Crystal  Space group  System  Method  Remark  Result  expt.
ordered MoSe1.5Te0.5  No. 156  biaxial ε_∥ = -1.5%, (0001) plane  HSE06@PBE  -  calculated band gap 1.05 eV  MoSe1.5Te0.5 (alloy, P63/mmc): optical gap = 1.42 eV (1 layer, photoluminescence peak)
CuCdGaO3 (copper cadmium gallium oxide)  No. 156  at the lattice parameters of CuCdInO3  DFT (PBEsol)  -  electronic density of states near the Fermi level (within about 0.2 eV) 0.231 states/eV per atom  -
Co3NiSi8  R-3m  -2% biaxial strain in the (0001) plane  DFT-LDA  -  V/N 12.0 Å3/atom  -
rhombohedral barium titanate  No. 160  -  HSE06 hybrid DFT  -  calculated band gap 4.05 eV  BaTiO3 (perovskite, P4mm): band gap = 3.3 eV (approximate)
Fe3Al2VO8 (iron aluminum vanadium oxide)  No. 12  -  PBE+U  -  E_f -2.39 eV atom⁻¹  -
VNbO4 (vanadium niobium oxide)  No. 119  moments aligned ferromagnetically  r2SCAN meta-GGA  -  electronic density of states near the Fermi level (within about 0.4 eV) 0.314 states/eV per atom; spin polarization near E_F 85.23 %; largest on-site spin moment 1.791 μB  -
H2Sb2HfO6  No. 164  -  DFT (PBE)  -  hole eff. mass (directional harmonic avg.) 2.168 m_e  -
PZT 50/50  No. 107  -  DFT (PBEsol)  -  lattice constant a 5.669 Å; unit-cell parameter c 8.296 Å; density 8.090 g/cm^3; nearest-neighbor distance averaged over all atoms 2.051 Å; minimum distance from Pb to its nearest neighbors 2.545 Å; maximum distance from Pb to its first-shell neighbors 2.873 Å  -
LuSi2  P6/mmm  +0.5% biaxial strain in the (0001) plane  PBE+D3  -  electronic density of states near the Fermi level (within about 0.2 eV) 0.538 states/eV per atom; average band velocity magnitude at E_F 6.990 10⁵ m/s; E_strain 0.268 meV per atom; average in-plane stress (tensile positive) 0.877 GPa  -
Zr3Si3N8  No. 146  -0.8% [0001] uniaxial strain  DFT (PBE)  -  V/N 12.0 Å3/atom  -
Na4Mg2SeS3  No. 1  -  HSE06@PBE  -  calculated band gap 3.51 eV  -
8H-silicon carbide  -  starting from P63mc structure 1  HSE06@PBE  -  calculated band gap 2.71 eV  band gap = 2.86 eV (8H, indirect, exciton gap)
ordered Si0.5Ge0.25Sn0.25  No. 115  +2.4% (001) biaxial strain, out-of-plane dimension fixed  DFT (PBE)  without LO-TO splitting  maximum zone-center phonon frequency (no LO-TO splitting) 341 1/cm  -
MoVS4  -  sheet  DFT (PBEsol)  -  electronic density of states near the Fermi level (within about 0.2 eV) 0.382 states/eV per atom  -
CdZnP2S6  No. 5  biaxial ε_∥ = -2%, (001) plane  PET-OMat-S+D3(BJ) (machine-learned potential)  -  V/N 20.0 Å3/atom  -
face-centered cubic molybdenum  -  -  DFT (PBE)  doubtful: the cell is unstable against strain in DFT  elastic modulus C11 116.6 GPa; elastic modulus C12 314.3 GPa; elastic modulus C44 -5.93 GPa  -
ScB2N3  No. 8  biaxial ε_∥ = +1.5%, (001) plane  DFT (PBE)  -  lattice constant a 10.98 Å; cell length b 2.729 Å; unit-cell parameter c 7.448 Å; density 3.336 g/cm^3; nearest-neighbor distance averaged over all atoms 1.590 Å; minimum distance from Sc to its nearest neighbors 1.991 Å  -
BST50  No. 44  -  DFT (PBEsol)  -  V/N 12.3 Å3/atom  -
Ga2YBN4  No. 6  -  HSE06@PBE  -  calculated direct gap E_g,dir 2.952 eV  -
NbWO4  Cmmm  +0.8% uniaxial strain along [010]  PET-OMAD-S (machine-learned potential)  -  V/N 11.4 Å3/atom  -
lithium indium oxide  No. 123  -  rev-vdW-DF2  -  lattice constant a 3.781 Å; unit-cell parameter c 2.916 Å; density 6.124 g/cm^3; nearest-neighbor distance averaged over all atoms 2.015 Å; minimum distance from Li to its nearest neighbors 1.890 Å; maximum distance from Li to its first-shell neighbors 1.890 Å  -
Rh-Pt compound RhPt  No. 166  biaxial ε_∥ = -0.8%, (0001) plane  DFT (PBE)  -  electronic density of states near the Fermi level (within about 0.2 eV) 1.768 states/eV per atom; average band velocity magnitude at E_F 4.109 10⁵ m/s; E_strain 2.889 meV per atom; average in-plane stress (tensile positive) -3.751 GPa  -
BaPbSn2O6 (barium lead tin oxide)  No. 123  -  PW91  -  calculated band gap 0.84 eV  -
ordered W0.25Mo0.75Te2  No. 44  at 6 gigapascals  optB88-vdW  -  V/N 24.3 Å3/atom  -